Q: What does PBEsol+DMFT give for MnCu2Ga (P4/mmm, no. 123) (remark: not the ground state)?
A: The largest lasting moment of a d shell in the paramagnet is 3.119 μB and the largest instantaneous moment of a d shell is 3.345 μB.

Q: What does PBEsol give for BaCaO2 (P63/mmc)?
A: The mean electron mass is 0.71 electron masses.

Task: estimate the PBEsol result for BaCa2Mg (P4/mmm, no. 123).
Answer: density of states within about 0.2 eV of the Fermi level 1.364 states/eV per atom, mean Fermi velocity 2.541 10⁵ m/s, shear modulus (Hill average) 9.22 GPa, Young's modulus (Hill average) 23.22 GPa, elastic constant C11 27.73 GPa and elastic constant C12 3.97 GPa

Q: What does HSE12 give for ScCu2Ga (P4/mmm, no. 123)?
A: The volume is 15 Å³ per atom.
Measurements on ScCu2Ga (Fm-3m) find a volume of 14.59 Å³/atom (diffraction).

Task: estimate the r²SCAN+D3(BJ) result for Mo3SnS7Te (P3m1) (+1% uniaxial strain along [1-100]).
Answer: lowest optical phonon at the zone centre (negative if imaginary) 15.64 cm⁻¹

Task: estimate the r²SCAN result for BaAgGa3 (I4mm, no. 107) (under biaxial strain of +1.6% in the (001) plane).
Answer: density of states within about 0.2 eV of the Fermi level 0.412 states/eV per atom and mean in-plane stress, positive in tension 1.220 GPa

Q: What does PBEsol+DMFT give for ScTiFe2Re2 (Imm2, no. 44)?
A: The largest lasting moment of a d shell in the paramagnet is 0.975 μB, the largest instantaneous moment of a d shell is 2.030 μB and the mass enhancement of the quasiparticles is 1.862.

Q: What does r²SCAN+D4 give for CdSiN2 (I-42d, no. 122) (at a pressure of 8 GPa)?
A: The theoretical band gap is 2.5 eV.

Task: estimate the r²SCAN result for As4O7 (P-1, no. 2) (remark: doubtful: two programs disagree under PBEsol).
Answer: hole mass (harmonic mean over directions) 2.761 m_e

Task: estimate the optB86b-vdW result for MgAlGaSnAs4 (I-4, no. 82).
Answer: hole mass (harmonic mean over directions) 0.130 m_e and energy of mixing from MgGa2SnAs4 and MgAl2SnAs4 in the I-42m structure 1.382 meV/atom

Task: estimate the r²SCAN result for CuSn2 (Fm-3m).
Answer: volume 22 Å³ per atom

Q: What does HSEsol give for ordered Ge0.5Si4.5C (Pmm2, no. 25) (+2.4% uniaxial deformation along [100])?
A: The density of states within about 0.4 eV of the Fermi level is 0.030 states/eV per atom, the energy relative to the unstrained cell is 5.601 meV/atom and the uniaxial stress, positive in tension is 4.541 GPa.

Task: estimate the r²SCAN+D3(BJ) result for Ag4O3 (I4_1/amd, no. 141).
Answer: volume 16 Å³ per atom

Q: What does HSEsol give for ordered Hf0.5Zr0.5Au2CuZn2 (C2/m, no. 12)?
A: The theoretical band gap is 0.0 eV.

Task: estimate the AM05 result for Heusler-type trimanganese silicide (-2.4% uniaxial deformation along [001]).
Answer: volume 11 Å³ per atom
Experiment gives unstrained Mn3Si (Fm-3m) a volume of 11.67 Å³/atom (diffraction).

Task: estimate the rSCAN result for BeO (P42/mnm) (+2.4% biaxial strain in the (100) plane, other dimensions held).
Answer: theoretical smallest direct gap 7.594 eV
In experiments on unstrained BeO (P63mc), the band gap is 10.6 eV.

Task: estimate the vdW-DF-cx result for CaY2O4 (Cmcm, no. 63).
Answer: energy of formation -3.7 eV per atom

Q: What does LDA (VWN) give for Sn3Ge5 (I-42m)?
A: The density of states within about 0.4 eV of the Fermi level is 0.454 states/eV per atom.

Task: estimate the r²SCAN result for ordered Li0.5Na0.5NbO3 (Pmm2, no. 25).
Answer: energy of formation -2.7 eV per atom

Task: estimate the PBEsol result for MgMo4AlC2 (P-6m2).
Answer: elastic constant C33 281.2 GPa, elastic constant C44 119.0 GPa, Poisson's ratio (Hill average) 0.230, longitudinal speed of sound in a polycrystal 6.784 km/s, transverse speed of sound in a polycrystal 4.018 km/s and elastic Debye temperature 555.5 K

Q: What does r²SCAN give for orthorhombic trizirconium tetranitride?
A: The lowest optical phonon at the zone centre (negative if imaginary) is 60.86 cm⁻¹.

Task: estimate the PET-MAD-S 1.6 (machine-learned potential) result for ordered Zr0.5Ti3.5CN (Imm2, no. 44).
Answer: volume 13 Å³ per atom

Task: estimate the Tersoff (force field) result for ordered Si0.5Ge0.5 (Amm2, no. 38) (+3% shear deformation between [100] and [001]) (remark: without LO-TO splitting).
Answer: top optical phonon 502 cm⁻¹
Experiment gives Si0.5Ge0.5 (diamond-type random alloy, Fd-3m) a highest zone-centre phonon of 490 cm⁻¹ (film, 300 K, Raman scattering).

Q: What does HSE06 give for ordered Mg0.25Cd0.25Zn0.5S (P-42m, no. 111)?
A: The lowest optical phonon at the zone centre (negative if imaginary) is 73.11 cm⁻¹.